{"compound": "MgTiH4", "space_group": "P4/mmm, no. 123", "method": "r2SCAN", "V/N [Å³ per atom]": 8}
{"compound": "caesium chromate (Cs2CrO4)", "space_group": "P-3m1, no. 164", "method": "PBE", "V/N [Å³ per atom]": 24, "measured": "Cs2CrO4 (Pnma): volume = 20.71 Å³/atom (diffraction)"}